Simulation summary

HSE gives orthorhombic Lu₃NbO₇ in Pnma (cell parameters taken from La₃NbO₇) a computed Eg (direct) of 4.428 eV. Experiment gives unstrained Lu3NbO7 (alloy, Fm-3m) a band gap of 3.8 eV (absorption edge in optical transmission).

HSE06+D3(BJ) gives orthorhombic SbCl₃ in Ama2 a computed Eg (direct) of 4.048 eV.

r2SCAN+D3(BJ) gives trigonal Cs₃RbNa₂BiAs in P3m1 a computed Eg (direct) of 0.461 eV.

HSE gives Föppl-structure LiO (uniaxial strain ε = +0.75% along [11̄00]) a computed Eg (direct) of 4.629 eV, a median energy of optical excitations of 12.82 eV, a ΔE vs. the undeformed cell of 0.139 meV per atom and a uniaxial stress (tension positive) of 1.128 GPa. Measurements on unstrained LiO (P63/mmc) find an optical gap of 3.0 eV (powder, 295 K, UV/Vis diffuse reflectance).